Simulation summary

With PBEsol, we obtain for CoPt4Ni (P4/mmm) (+2.25% uniaxial strain along [100]) a lowest optical-branch frequency at the BZ center (negative for an imaginary mode) of 68.44 cm^-1.
With LDA, we obtain for ZnPd2Cu (Fm-3m) a density of electronic states g(E) within roughly 0.2 eV on either side of the Fermi level of 0.174 states/eV per atom and an average electron speed at the Fermi level of 9.519 10⁵ m/s.
Calculations on trigonal TiAuZn (P-3m1, No. 164) (keeping the TiRhZn lattice) with PBEsol yield a ρ0 × λ (∥ c) of 7.755 10⁻¹⁶ Ω m².
Calculations on cubic Mo6SnPt (Pm-3, No. 200) with HSE06 (remark: doubtful: it includes the strain energy of another functional's geometry) yield an enthalpy of formation of -0.02 eV atom⁻¹.
Calculations on CoPd8 (I4/mmm) with vdW-DF2 yield an atomic volume of 16.5 Å3/atom.
Calculations on rhombohedral Pb4SSe2Te (R3m, No. 160) (biaxial ε∥ = +3%, (11-20) plane) with GFN1-xTB (tight binding) yield a strain energy of 12.44 meV/atom and a mean in-plane stress (negative in compression) of 2.131 GPa.
Calculations on FeNi5 (Cmmm) (on the lattice of PdNi5) with r²SCAN+rVV10 yield a density of electronic states g(E) within roughly 0.2 eV on either side of the Fermi level of 0.701 states/eV per atom, a near-EF spin polarization of -55.89 % and a highest spin magnetic moment among all atomic sites of 3.222 μ_B.
With r2SCAN, we obtain for tetragonal Ta2Si (I4/mcm, No. 140) (biaxial ε∥ = +3%, (001) plane) a lowest optical-branch frequency at the BZ center (negative for an imaginary mode) of 108.4 cm^-1.
Calculations on In4N3As (Pmm2) with PBEsol yield an atomic volume of 18.0 Å3/atom.
With LDA, we obtain for cubic LiNbOsGe (F-43m, No. 216) a calculated energy gap of 0.19 eV.
With HSE06, we obtain for LaTi2GaC (P4/mmm) (remark: doubtful) a lowest optical-branch frequency at the BZ center (negative for an imaginary mode) of -127.9 cm^-1.
With HSE06, we obtain for InGaZnO4 (R3m) (-1% biaxial strain in the (11-20) plane) a calculated minimum vertical band gap of 2.996 eV. Measurements on unstrained InGaZnO4 (R-3m) find a band gap of 3.27 eV (powder, optical gap).
Calculations on RbLi2YCl6 (R-3) (at 4 GPa) with PBEsol yield a lowest optical-branch frequency at the BZ center (negative for an imaginary mode) of 54.02 cm^-1, an average high-frequency dielectric constant of 2.871, a n_avg (long-wavelength limit, mean over directions) of 1.694 and a birefringence Δn (ne − no) of -0.095.
Calculations on monoclinic Ag2Pb2Se3 (C2/m, No. 12) with HSE06 yield a calculated energy gap of 0.87 eV.
Calculations on hexagonal EuIr3B2 (P6/mmm, No. 191) with PET-OMat-S (machine-learned potential) yield an atomic volume of 13.8 Å3/atom.
With PBEsol, we obtain for tetragonal Ti2V2NiZn (I-4m2, No. 119) (remark: doubtful: the cell and its end members may not have kept one structure) an alloy formation enthalpy from the P4/mmm parent compounds Ti4NiZn and V4NiZn of 82.48 meV/atom.
Calculations on triclinic In2AlGaS6 (P1, No. 1) with EV93 yield an average high-frequency dielectric constant of 5.292 and a n_avg (long-wavelength limit, mean over directions) of 2.300.
Calculations on monoclinic Ag2PbO2 (C2/c, No. 15) with DD-PBE0 yield a calculated minimum vertical band gap of 2.599 eV.
Calculations on hexagonal YNiAs (P-6m2, No. 187) with HISS yield an atomic volume of 18.0 Å3/atom.
With PBEsol, we obtain for Nb5Ag (P4/mmm) (on the lattice of Nb5Cu) a density of electronic states g(E) within roughly 0.2 eV on either side of the Fermi level of 0.929 states/eV per atom.
With r2SCAN, we obtain for tetragonal SnSi7C8 (P-4m2, No. 115) (remark: without LO-TO splitting) a highest optical phonon frequency at Γ of 935 cm^-1.
With SevenNet-0+D3(BJ) (machine-learned potential), we obtain for scheelite LuNbO4 (I41/a, No. 88) a lowest optical-branch frequency at the BZ center (negative for an imaginary mode) of 98.06 cm^-1.
With r2SCAN, we obtain for tetragonal Na2InGaSe4 (I-4, No. 82) a mh* (harmonic average over directions) of 0.557 m₀, a highest Γ-point phonon frequency of the simulation cell of 247.8 cm^-1 and an alloy formation enthalpy from the I-42d parent compounds NaGaSe2 and NaInSe2 of 1.892 meV/atom.
With r2SCAN, we obtain for tetragonal NaLiCuPS4 (I-4, No. 82) (remark: doubtful: the cell and its end members may not have kept one structure) an alloy formation enthalpy from the I-4 parent compounds Na2CuPS4 and Li2CuPS4 of -13.81 meV/atom.